Calculated properties

[HSE12] LaZn4 in Cmcm, neutral La vacancy, 30-atom cell: density of states within about 0.4 eV of the Fermi energy = 0.452 states/eV per atom
[MACE-MPA-0 (machine-learned potential)] SnSiO₄ in C222₁: B0 = 19 GPa
[DFT-PBEsol] Na₅NpO₆ in C2/m, neutral antisite neptunium on the sodium sublattice (site 2 of 3), 36 atoms per supercell: mean outward NN displacement Δr around the defect = -0.212 Å, maximum host-atom displacement Δr_max = 0.484 Å
[r2SCAN+rVV10] Ti₂Fe₃As₂ in R3m, titanium-site yttrium (13-fold site), 12.5% Y substitution: calculated largest spacing between adjacent energy levels near the Fermi level = 0.749 eV, calculated E_LUMO − E_HOMO = 0.000 eV
[DFT-HSE06] Ta₃NbC₂N₂ in P6̄m2: calculated Eg = 0.00 eV
[DFT-r2SCAN] Hf3ZrRh2 in P4/mmm, (110) surface, 9.2 Å film: WF = 3.85 eV
[BEEF-vdW] Si3CGe2 in Cm, neutral Ge interstitial, 36-atom cell: density of states within about 0.4 eV of the Fermi energy = 0.083 states/eV per atom
[MACE-MPA-0 (machine-learned potential)] SrPt₂CuSi₂ in P3̄m1, silicon-site germanium, 1 in every 8 substituted: ΔE_sub = 0.29 eV
[DFT-r2SCAN] Cu₉Zn₂Ge in P4/mmm, neutral germanium vacancy defect, 48 atoms per supercell, pure elements as reference: formation energy E_f = 0.92 eV
[DFT-r2SCAN] double perovskite MgLa₂TiO₆, oxygen-site silicon (site 3 of 3), 1 in every 24 substituted: unit cell dimension a = 5.693 Å, b-axis lattice constant = 5.683 Å, c = 9.779 Å, ⟨dNN⟩ (dopant site, 2-fold coordination) = 2.359 Å, relative change in volume per atom = 4.591 %
[WC] In3GaP4 in P-4m2: calculated largest spacing between adjacent energy levels near the Fermi level = 0.605 eV, calculated E_LUMO − E_HOMO = 0.605 eV [measured: In0.75Ga0.25P (P63mc): band gap = 1.6 eV (nanostructure, 10 K, photoluminescence assigned to band-to-band emission)]
[DFT (LDA)] TiSnS₄ in P3̄m1, titanium-site aluminum, 12.5% Al substitution (remark: doubtful): M_tot per cell = 0.052 μ_B, largest local spin magnetic moment μ_spin = 0.004 μ_B